Simulation summary

We ran revPBE+D3 on CsCl-type YCu and found that its lattice constant a is 3.409 Å. Experiment gives YCu (Pm-3m) a = 3.476 Å (CsCl type, 298 K).
We ran r2SCAN0 on monoclinic Sr2CaWO6 and found that its lattice constant a is 5.735 Å, its lattice constant b is 5.844 Å, its lattice constant c is 9.982 Å and its cell angle β is 125.23 degrees. Measurements on Sr2CaWO6 (P21/c) find a = 5.77, b = 5.854 Å (powder X-ray diffraction, on the paper's own axes).
When AuCd-type MoPt is calculated with r2SCAN0, the lattice constant a is 4.435 Å, the lattice constant b is 2.704 Å and the lattice constant c is 4.932 Å. Measurements on MoPt (Pmma) find a = 4.475, b = 2.729, c = 4.914 Å (on the paper's own axes).
When CdI2-type CoI2 is calculated with r2SCAN meta-GGA, the lattice constant a is 4.047 Å and the lattice constant c is 6.888 Å. As measured, CoI2 (P-3m1) has a = 3.96 Å.
When full-Heusler Ni2HfSn in Fm-3m is calculated with rVV10, the lattice constant a is 6.315 Å. In experiments on it, a = 6.24 Å (diffraction).
We ran HSEsol on CoPt3 in Pm-3m and found that its lattice constant a is 3.848 Å. In the lab, it shows a = 3.831 Å (Cu3Au (L1_2) type, ordered at 700 C).
When Ba2V4Te3O18 in C2/c is calculated with rVV10, the lattice constant a is 20.150 Å, the lattice constant b is 5.601 Å, the lattice constant c is 14.836 Å and the cell angle β is 98.98 degrees.
We ran HSE06 hybrid DFT on Bi3O4Cl in C2/c and found that its lattice constant a is 19.549 Å, its lattice constant b is 5.718 Å, its lattice constant c is 5.770 Å and its cell angle β is 105.54 degrees.
When CoGa3 in P42/mnm is calculated with BEEF-vdW, the lattice constant a is 6.310 Å and the lattice constant c is 6.532 Å. Measurements on it find a = 6.26, c = 6.48 Å (CoGa3 type, tP16).
When brown phase BaNd2CuO5 is calculated with r2SCAN+U, the lattice constant a is 6.718 Å and the lattice constant c is 5.834 Å. Experimentally, it has a = 6.703, c = 5.819 Å.
When marcasite FeTe2 is calculated with PBE+U, the lattice constant a is 5.657 Å, the lattice constant b is 6.856 Å and the lattice constant c is 4.234 Å. Measurements on it find a = 5.26 Å (ε, oP6, on the paper's own axes).
When tarapacaite (K2CrO4) is calculated with optB86b-vdW, the lattice constant a is 7.631 Å, the lattice constant b is 5.840 Å and the lattice constant c is 10.322 Å. In the lab, K2CrO4 (Pnma) shows a = 5.92 Å (oP28, on the paper's own axes).
We ran vdW-DF2 on Fe2As in P4/nmm and found that its lattice constant a is 3.988 Å and its lattice constant c is 5.761 Å. In experiments on Fe2As (P4/nmm), a = 3.63, c = 5.97 Å (Cu2Sb type).
We ran DFT (PBEsol) on Eu9MgB20O41S2 in P63/m and found that its lattice constant a is 8.240 Å and its lattice constant c is 24.954 Å.
We ran revPBE+D3 on tetragonal CaWO4 and found that its lattice constant a is 5.264 Å and its lattice constant c is 11.445 Å. In experiments on it, a = 5.243, c = 11.376 Å (scheelite, single crystal, single-crystal X-ray diffraction).
When rock-salt CaO in Fm-3m is calculated with r2SCAN+rVV10, the lattice constant a is 4.780 Å. In experiments on it, a = 4.812 Å (NaCl type).
When Dy2S3 in Pnma is calculated with HSEsol, the lattice constant a is 7.197 Å, the lattice constant b is 3.842 Å and the lattice constant c is 14.990 Å. Measurements on Dy2S3 (Pnma) find a = 10.609, b = 3.864, c = 10.429 Å (diffraction, on the paper's own axes).
When orthorhombic PdS2 in Pbca is calculated with r2SCAN meta-GGA, the lattice constant a is 5.480 Å, the lattice constant b is 5.568 Å and the lattice constant c is 7.890 Å. Experimentally, it has a = 5.46, b = 5.541, c = 7.531 Å (powder, on the paper's own axes).
When PbCl2-type ThS2 is calculated with SCAN, the lattice constant a is 7.268 Å, the lattice constant b is 4.299 Å and the lattice constant c is 8.629 Å. As measured, it has a = 7.267, b = 4.273, c = 8.615 Å (diffraction, on the paper's own axes).
When crednerite CuMnO2 is calculated with vdW-DF3-opt2, the lattice constant a is 5.554 Å, the lattice constant b is 2.863 Å, the lattice constant c is 5.909 Å and the cell angle β is 103.96 degrees. In the lab, it shows a = 5.592, b = 2.883, c = 5.892 Å (on the paper's own axes).
We ran optB88-vdW on Cr5B3 in I4/mcm and found that its lattice constant a is 5.435 Å and its lattice constant c is 9.940 Å. In the lab, Cr5B3 (I4/mcm) shows a = 5.46 Å (Cr5B3 type).
When scheelite-type LiGdF4 is calculated with PBE+D3, the lattice constant a is 5.228 Å and the lattice constant c is 10.999 Å.
When monoclinic ZrO2 in P21/c is calculated with vdW-DF2, the lattice constant a is 5.270 Å, the lattice constant b is 5.301 Å, the lattice constant c is 5.482 Å and the cell angle β is 99.23 degrees. As measured, it has a = 5.147, b = 5.204, c = 5.313 Å (X-ray powder diffraction, on the paper's own axes).
When Pb3BiV3O12 in Cc is calculated with SCAN, the lattice constant a is 10.758 Å, the lattice constant b is 15.212 Å, the lattice constant c is 9.311 Å and the cell angle β is 125.32 degrees.